Crystal  Symmetry  System  Method  Remark  Result  experimental value
BaZrIrAl  F-43m  -  MACE-MPA-0 (machine-learned potential)  -  cell volume per atom 21 A^3/atom  -
CoPt2Cu2  P-3m1  under uniaxial strain of -1.2% in the [0001] direction  PBEsol  -  cell parameter a 2.673 Å; length of lattice vector c 10.39 Å; density ρ 14.88 g/cm^3; mean distance to the closest neighbouring atom 2.545 Å; shortest Pt–X distance (X in the first shell) 2.589 Å; maximum distance from Pt to its first-shell neighbors 2.673 Å  -
Al5GaN5As  P1  (001) biaxial strain, ε = -1.2%  PBEsol  -  calculated bandgap 0.9 eV  -
PbIn2SnO6  R-3  -  PBEsol  -  CBM effective mass 0.28 m₀  -
ZrSHCl  R3m  -  rev-vdW-DF2  -  bulk modulus B 50 GPa  -
FeCo3Zn3O8  C2/m  -  PBE+U  -  cell parameter a 10.45 Å; unit-cell edge length b 6.066 Å; length of lattice vector c 6.021 Å; conventional unit cell angle β 124.9 °  -
C5H5Cl3Ti  P2_1/m  1.5 GPa  r2SCAN+D3(BJ)  -  cell volume per atom 13 A^3/atom  C5H5Cl3Ti (P21/m) at ambient pressure: volume 14.71 Å³/atom (296 K, diffraction)
Cu3PSe4  I-42m  -  TPSSh  -  calculated lowest direct bandgap 0.827 eV  Cu3PSe4 (Pmn21): optical gap 1.4 eV (at room temperature, by diffuse reflectance, on a powder)
BaZnCdGa2  Imm2  on the lattice of BaZnInGa2  HSE06  -  Debye temperature derived from elastic moduli 256.4 K  -
V4MnRu  P4/mmm  -  RPA@r2SCAN  -  enthalpy of formation -0.3 eV per atom  -
TiAuF6  Fm-3m  -  SOGGA  -  enthalpy of formation -2.3 eV per atom  -
MgMn2Cl6  C2/m  -  MS-B86bl  not the ground state  magnetization M 1.1 Bohr magnetons per atom  -
Ga2Si2S7  C2/m  -  SevenNet-0 (machine-learned potential)  -  bulk modulus B 37 GPa  -
BaDyO6I  P312  -  SCAN+rVV10  -  magnetization M 0.6 Bohr magnetons per atom  -
TiOsFeAl  F-43m  -  PET-OMat-S (machine-learned potential)  -  G_VRH 94.96 GPa; polycrystalline Young's modulus (Hill) 246.1 GPa; single-crystal elastic constant C11 297.1 GPa; single-crystal elastic constant C12 152.4 GPa; single-crystal elastic constant C44 113.9 GPa; Poisson's ratio νH in the Hill approximation 0.296  -
UCo4Pb  F-43m  -  PBEsol  -  density ρ 13.67 g/cm^3; mean distance to the closest neighbouring atom 2.569 Å; cell parameter a 6.917 Å; average distance from the Pb site to its 16 nearest neighbors 2.897 Å  -